DFT results

## orthorhombic V₅Al (space group Cmmm, no. 65)
PET-OMat-S (machine-learned potential) results
shear modulus (Hill average): 56.31 GPa
Young's modulus (Hill average): 151.4 GPa
Poisson's ratio (Hill average): 0.344
longitudinal speed of sound in a polycrystal: 6.464 km/s
transverse speed of sound in a polycrystal: 3.151 km/s
elastic Debye temperature: 439.9 K

## cubic Mg₂Ta₂O₇ (space group Fd3̄m, no. 227)
SevenNet-l3i5 (machine-learned potential) results
volume: 12.3 Å³/atom

## In2Al2N3P (space group Cm)
BEEF-vdW results
volume: 15.6 Å³/atom

## AgGeSiAs2P (space group P1)
SG4 results
volume: 21.6 Å³/atom

## tetragonal Cs₂SbOF₅ (space group I4mm, no. 107)
MS-PBEl results
mean electron mass: 0.95 m_e

## CsInSe2 (space group I-4m2)
DFT (PBEsol) results
lowest optical phonon at the zone centre (negative if imaginary): 54.66 cm⁻¹

## SiSn (space group P-6m2), at 1 GPa
SevenNet-0+D3(BJ) (machine-learned potential) results
volume: 26.4 Å³/atom

## monoclinic TiSi₃O₈ (space group C2/m, no. 12)
PET-OMAD-S (machine-learned potential) results
volume: 8.5 Å³/atom

## V3Fe5 (space group R32)
DFT (PBEsol) results
remark: doubtful
energy of formation: -0.17 eV/atom

## tetragonal In₃GaSb₄ (space group I4̄2m, no. 121)
r2SCAN meta-GGA results
lattice constant a: 6.453 Å
lattice constant c: 12.89 Å
density: 5.574 g/cm³
mean distance to the nearest neighbour: 2.735 Å

## Ba2Se2S (space group Cmc21)
HSE06 hybrid DFT results
theoretical band gap: 2.55 eV

## CaCu2P (space group I-4m2)
DFT (PBEsol) results
lowest optical phonon at the zone centre (negative if imaginary): 99.89 cm⁻¹
resistivity from phonons at 300 K (in the basal plane): 73.16 μΩ cm
resistivity from phonons at 300 K (along c): 54.27 μΩ cm
electron-phonon coupling constant λ: 0.745
electrons' mean free path at 300 K: 3.210 nm

## rhombohedral VN₂S₆ (space group R3, no. 146), +2.25% (0001) biaxial strain, out-of-plane dimension fixed
HISS results
theoretical band gap: 0.00 eV

## tetragonal TiAuGa₂ (space group P4/mmm, no. 123)
MS-PBEl results
density of states within about 0.2 eV of the Fermi level: 0.454 states/eV per atom
mean Fermi velocity: 5.342 10⁵ m/s

## tetragonal CrCu₂ScN (space group P4/mmm, no. 123)
PET-OMat-S (machine-learned potential) results
bulk modulus: 122 GPa

## orthorhombic Au₂GeTe₃ (space group Imm2, no. 44)
r2SCAN meta-GGA results
density of states within about 0.2 eV of the Fermi level: 0.229 states/eV per atom

## orthorhombic AgTlSSe (space group I2₁2₁2₁, no. 24)
MACE-MPA-0 (machine-learned potential) results
volume: 28.2 Å³/atom

## monoclinic W₂ReS₅Te (space group Cm, no. 8)
rVV10 results
energy of formation: -0.58 eV/atom

## Au2Al (space group Cmmm)
PET-MAD-S 1.6 (machine-learned potential) results
volume: 16.6 Å³/atom

## chalcopyrite ZnGeAs₂, at 2 gigapascals
DFT (PBEsol) results
volume: 21.8 Å³/atom
experimental value: ZnGeAs2 (I-42d) at ambient pressure: volume 22.40 Å³/atom (diffraction)

## LiAgZnIn (space group F-43m)
HSE06 hybrid DFT results
bulk modulus: 58 GPa

## rhombohedral Ba₄N₂HI (space group R3̄m, no. 166), uniaxial strain ∥ [0001]: +0.75%
r2SCAN meta-GGA results
static permittivity: 56.2

## Nb5Pt (space group Cmmm)
DFT (PBEsol) results
volume: 17.0 Å³/atom

## orthorhombic Cu₂CdSnS₂Te₂ (space group Fmm2, no. 42), at 2 gigapascals
DFT (PBEsol) results
volume: 24.0 Å³/atom

## Ruddlesden–Popper Sr₃Ti₂O₇, shear strain of +1.5% between the [100] and [001] directions
r2SCAN meta-GGA results
lowest optical phonon at the zone centre (negative if imaginary): 85.75 cm⁻¹
mean electronic relative permittivity: 4.904
long-wavelength refractive index (mean over directions): 2.214
experimental value: unstrained Sr3Ti2O7 (I4/mmm): electronic permittivity 4.7 (powder, infrared reflectivity fit)

## rhombohedral PbBrI (space group R3̄m, no. 166), (0001) in-plane biaxial strain of +2%
PET-OMAD-S+D3(BJ) (machine-learned potential) results
volume: 35.6 Å³/atom

## tetragonal BaAgSi₃ (space group I4mm, no. 107)
SevenNet-0 (machine-learned potential) results
elastic constant C44: 15.54 GPa
Poisson's ratio (Hill average): 0.407
longitudinal speed of sound in a polycrystal: 4.032 km/s
transverse speed of sound in a polycrystal: 1.597 km/s
elastic Debye temperature: 193.8 K

## MoSi2-type Ti₂Pd (space group I4/mmm, no. 139), (110) in-plane biaxial strain of +1.5%
r2SCAN meta-GGA results
lattice constant a: 3.106 Å
lattice constant c: 10.07 Å
density: 6.916 g/cm³
mean distance to the nearest neighbour: 2.721 Å
shortest distance from Pd to its first shell of neighbours: 2.721 Å
longest distance from Pd to its first shell of neighbours: 2.772 Å
experimental value: unstrained Ti2Pd (I4/mmm): a = 3.09, c = 10.054 Å (X-ray powder diffraction)

## AlB2-type ScB2 (space group P6/mmm), +3% uniaxial strain along [0001], other dimensions held
r2SCAN meta-GGA results
theoretical band gap: 0.00 eV
experimental value: unstrained ScB2 (P6/mmm): band gap 0 eV (a metal, no gap)

## orthorhombic BaLaAuS₃ (space group Cmcm, no. 63)
HSE06 hybrid DFT results
theoretical smallest direct gap: 2.710 eV

## tetragonal AgCuZnSiTe₄ (space group I4̄, no. 82)
HSE06 hybrid DFT results
lowest optical phonon at the zone centre (negative if imaginary): 45.33 cm⁻¹

## monoclinic In₂Ga₂AsP₂Sb (space group P2, no. 3), (100) in-plane biaxial strain of +1%
r2SCAN meta-GGA results
longest distance from In to its first shell of neighbours: 2.739 Å
strain normal to the (100) plane: -0.990 %